Calculated properties

At the MACE-MPA-0+D3(BJ) (machine-learned potential) level, BiSbSTe2 [R3m] shows a ΔE<sub>f</sub> of -0.3 eV/atom.

At the GGA-PBEsol level, CaSn [Cmcm, #63] shows a ΔE<sub>f</sub> of -0.7 eV/atom. When CaSn (Cmcm) is measured, the formation enthalpy is -38 kcal/mol, or -0.824 eV/atom (298 K).

At the GGA-PBE level, rutile-type SiO<sub>2</sub> (remark: doubtful: it includes the strain energy of another functional's geometry) shows a ΔE<sub>f</sub> of -2.5 eV/atom. Measurements on SiO2 (P42/mnm) find a formation enthalpy of -874.4 kJ/mol (stishovite, 298 K).

According to r²SCAN, AgIn [P4/mmm, #123] (initial space group Cmmm) has a ΔE<sub>f</sub> of 0.0 eV/atom.

According to GGA-PBE, Zn<sub>8</sub>S<sub>2</sub>Se<sub>3</sub>Te<sub>3</sub> [Pm, #6] has a ΔE<sub>f</sub> of -0.6 eV/atom.

According to MACE-MPA-0 (machine-learned potential), ZrOTe [F-43m] has a ΔE<sub>f</sub> of -0.8 eV/atom.

At the r²SCAN level, Al2PAs [R3m] (remark: doubtful: it includes the strain energy of another functional's geometry) shows a ΔE<sub>f</sub> of -0.7 eV/atom.

According to PET-MAD-S 1.6+D3(BJ) (machine-learned potential), AlB<sub>7</sub>As<sub>8</sub> [Pmm2, #25] has a ΔE<sub>f</sub> of 0.3 eV/atom.

According to GGA-PBE, rock salt HfN has a ΔE<sub>f</sub> of -1.9 eV/atom. When it is measured, the formation enthalpy is -373.6 kJ/mol (cubic, 298 K).

According to rev-vdW-DF2, ZrSiCSn [P3m1, #156] has a ΔE<sub>f</sub> of 0.2 eV/atom.

At the GGA-PBEsol level, RbMgBO<sub>3</sub> [P6<sub>3</sub>/mmc, #194] shows a ΔE<sub>f</sub> of -2.4 eV/atom.

According to r²SCAN, Ta<sub>4</sub>C<sub>3</sub>Si [P6<sub>3</sub>/mmc, #194] has a ΔE<sub>f</sub> of -0.7 eV/atom.

According to GGA-PBE, IrCo [R-3m, #166] (remark: not the ground state) has a ΔE<sub>f</sub> of 0.0 eV/atom.

According to GGA-PBEsol, Sr2RuNbO6 [P4/mmm] has a ΔE<sub>f</sub> of -2.5 eV/atom.

At the r²SCAN level, zeta-Fe2N-type W<sub>2</sub>C shows a ΔE<sub>f</sub> of 0.0 eV/atom. Experimentally, W2C (hexagonal) has a formation enthalpy of -26.4 kJ/mol (298 K).

At the PET-OMat-S (machine-learned potential) level, ZrV<sub>2</sub>IrSi<sub>4</sub> [Pm, #6] shows a ΔE<sub>f</sub> of -0.4 eV/atom.

According to PET-OMAD-S (machine-learned potential), AlBAs2 [Amm2] (remark: doubtful: it includes the strain energy of another functional's geometry) has a ΔE<sub>f</sub> of 0.5 eV/atom.

According to GGA-PBEsol, SnGeSi<sub>14</sub> [P-4m2, #115] has a ΔE<sub>f</sub> of 0.0 eV/atom.

According to GGA-PBEsol, ZrGe<sub>2</sub>SiO<sub>8</sub> [P3, #143] has a ΔE<sub>f</sub> of -2.3 eV/atom.

At the MS2 level, LiNbSe<sub>3</sub> [C2/m, #12] (remark: doubtful: it includes the strain energy of another functional's geometry) shows a ΔE<sub>f</sub> of -0.8 eV/atom.

According to MACE-MPA-0 (machine-learned potential), SmS [Fm-3m, #225] has a ΔE<sub>f</sub> of -2.0 eV/atom. When it is measured, the formation enthalpy is -431 kJ/mol (cubic, 298 K).

According to PBE+D3(BJ), HfMoS4 [P-6m2] has a ΔE<sub>f</sub> of -1.2 eV/atom.

At the r²SCAN level, Ti<sub>2</sub>SiPb [P-6m2, #187] (remark: doubtful: it includes the strain energy of another functional's geometry) shows a ΔE<sub>f</sub> of -0.2 eV/atom.

According to MACE-MPA-0 (machine-learned potential), Rh3Pb2Se2 [R-3m] has a ΔE<sub>f</sub> of -0.3 eV/atom.

According to GGA-PBE, GeSiN2O [P21] has a ΔE<sub>f</sub> of -1.1 eV/atom.

According to r2SCAN+rVV10, Al<sub>4</sub>Se<sub>3</sub>S [P3m1, #156] has a ΔE<sub>f</sub> of -0.9 eV/atom.

According to GGA-PBE, PbAl2ZrO6 [R32] has a ΔE<sub>f</sub> of -2.5 eV/atom.

According to r²SCAN, NbOsO<sub>4</sub> [Cmmm, #65] has a ΔE<sub>f</sub> of -1.9 eV/atom.

According to GGA-PBE, PbCd2F6 [I4/mmm] has a ΔE<sub>f</sub> of -2.2 eV/atom.

At the LAK level, InGa<sub>3</sub>S<sub>4</sub> [P3m1, #156] (remark: doubtful: it includes the strain energy of another functional's geometry) shows a ΔE<sub>f</sub> of -0.8 eV/atom.

According to PET-OMat-S (machine-learned potential), C14 TiCr<sub>2</sub> [P6<sub>3</sub>/mmc, #194] has a ΔE<sub>f</sub> of -0.1 eV/atom.

According to GGA-PBE, LaZn<sub>5</sub> [P6/mmm, #191] has a ΔE<sub>f</sub> of -0.3 eV/atom. As measured, it has a formation enthalpy of -188 kJ/mol (give or take 0.039, at 298 K, by solution calorimetry in tin).